{"compound": "oxygen difluoride (OF₂)", "space_group": "Aea2", "method": "HSE06+D3", "V/N [Å³/atom]": 18}
{"compound": "BaMg2Bi2", "space_group": "P-3m1", "method": "r2SCAN+rVV10", "V/N [Å³/atom]": 34, "expt.": "volume = 33.63 Å³/atom (diffraction)"}
{"compound": "HoNiP", "space_group": "P6₃/mmc", "method": "r²SCAN", "V/N [Å³/atom]": 17}
{"compound": "Na₄NbO₄", "space_group": "I4/mmm", "method": "r²SCAN", "V/N [Å³/atom]": 11}
{"compound": "CsInSi7Te12", "space_group": "P1", "method": "PBEsol", "V/N [Å³/atom]": 46}
{"compound": "TiTa₂W", "space_group": "Fm-3m", "method": "r²SCAN", "V/N [Å³/atom]": 17}
{"compound": "Na₂Zn₉Al₈", "space_group": "R-3m", "method": "r²SCAN", "V/N [Å³/atom]": 17}
{"compound": "La2Pd11Ga3Th4O10", "space_group": "I4/mmm", "method": "r²SCAN", "V/N [Å³/atom]": 16}